Simulation summary

formula  space group  system  experiment  functional  remark  result
cesium telluride Cs2Te5  C2/m, No. 12  in the unit cell of Rb2Te5  -  HSE06 hybrid DFT  -  calculated band gap 0.99 eV
InGa4As4Sb  R3m, No. 160  -  -  PET-OMAD-S (machine-learned potential)  -  volume per atom 24.8 Å³ per atom
Sb2Se3  P21/m  -  Sb2Se3 (Pnma): highest zone-centre phonon = 213 cm⁻¹ (at 300 K, by Raman spectroscopy, on a single crystal)  DFT (PBEsol)  without LO-TO splitting  top zone-centre optical mode 211 1/cm
Hg2Zn2STe3  Pm, No. 6  -  -  PET-OMat-S (machine-learned potential)  -  volume per atom 30.6 Å³ per atom
strontium iridium germanide SrIr2Ge2  I4/mmm, No. 139  -  -  DFT (PBEsol)  -  300 K lattice-scattering resistivity in the basal plane 25.09 μΩ-cm; phonon-limited resistivity along the c axis at 300 K 11.46 μΩ-cm; electron-phonon interaction constant lambda 0.235; electron MFP at 300 K 12.47 nm
RhCo2Sn  P4/mmm  -  -  optB88-vdW  -  net magnetic moment μ 0.72 μB/atom
cadmium zinc sulfide Cd3ZnS4  I-42m, No. 121  -  -  HSE06 hybrid DFT  -  ρ 4.596 g cm⁻³; ⟨dNN⟩ 2.432 Å; length of lattice vector a 5.772 Å; c-axis lattice parameter 11.51 Å; mean bond length between the S site and its 4 nearest neighbours 2.500 Å
PtS  P42/mmc  -4.5% biaxial strain in the (100) plane, other dimensions held  unstrained PtS (tetragonal, B17, P42/mmc): optical gap = 0.8 eV (polycrystal)  M11  -  calculated band gap 6.13 eV
barium gallium niobium oxide Ba2GaNbO6  Fm-3m, No. 225  (111) in-plane biaxial strain of +1.5%  -  r2SCAN+D3(BJ)-ATM  -  calculated direct band gap 3.657 eV
titanium molybdenum ruthenium nitride TiMo2RuN4  P-3m1, No. 164  -  -  DFT-LDA  -  DOS within ~0.2 eV of EF 0.661 states/eV per atom
Ag2CdSiSe4  I-42m, No. 121  -  -  HSE06 hybrid DFT  -  lowest zone-center optical phonon frequency (negative if imaginary) 33.71 1/cm
CuGa3As2Te2  P-4m2, No. 115  (110) in-plane biaxial strain of +1%  -  mBJ  -  calculated band gap 0.63 eV